DFT results

crystal & space group & system & theory & computed energy gap [eV] & experimental value \\
\hline
ordered Ta₀.₅Nb₀.₅P & No. 44 & (010) plane strained biaxially by -2.4% & DFT (PBE) & 0.00 & - \\
Al2 B3 N5 & No. 160 & - & DFT-LDA & 2.78 & - \\
ordered Zr₀.₅Ti₀.₅N & No. 123 & (100) plane strained biaxially by +1.5% & DFT (r2SCAN) & 0.00 & - \\
BeSc2P2Te & P-6m2 & on the lattice of BeSc2P2Se & hybrid DFT (HSE06) & 0.79 & - \\
zinc silicate (Zn₂SiO₄) & No. 139 & - & HSE06@PBE & 3.01 & Zn2SiO4 (willemite, R-3): band gap 5.4 eV \\
TiNbRu4Al2 & R-3m & -1% biaxial strain in the (0001) plane & DFT (r2SCAN) & 0.00 & - \\
barium zirconium sulfide (BaZrS₃) & No. 194 & - & HSEsol & 0.61 & BaZrS3 (distorted perovskite, Pnma): band gap 1.81 eV (ceramic, 300 K, photoluminescence) \\
Ge1 O6 Si2 & No. 5 & ε_[001] = +0.75%, uniaxial & HSE06@PBE & 6.48 & - \\
alpha-PbO2-type titania & - & -3% [010] uniaxial strain, lateral dimensions fixed & DFT (r2SCAN) & 3.07 & TiO2 (Pbcn): band gap 3.18 eV (powder, nanostructure, valence-loss EELS and UV-VIS diffuse reflectance) \\
Nb1 Ti1 & No. 221 & - & WC & 0.00 & - \\
ordered Ga₀.₂₅Al₀.₇₅N & No. 6 & Pm ordering, 38% unlike pairs & HSE06@PBE & 4.87 & Ga0.25Al0.75N (alloy, wurtzite, P63mc): band gap 5.25 eV (film, 300 K, deep-UV photoluminescence) \\
2H-copper indium oxide & No. 194 & - & GW (G0W0@PBE) & 1.47 & - \\
InGa3P3As & Amm2 & - & DFT (PBE) & 0.69 & - \\
Ba2TiPbO6 & I4/m & on the lattice of Ba2ZrPbO6 & optB88-vdW & 0.40 & - \\
ordered Mg₀.₅Zn₀.₅O & No. 160 & (101̄0) plane strained biaxially by -2.25% & HSE06@PBE & 3.46 & Mg0.5Zn0.5O (alloy): band gap 4.5 eV (film, metastable solid solution) \\
ordered Sn₀.₂₅Ge₀.₅Si₀.₂₅O₂ & No. 71 & - & HSE06@PBE & 3.43 & - \\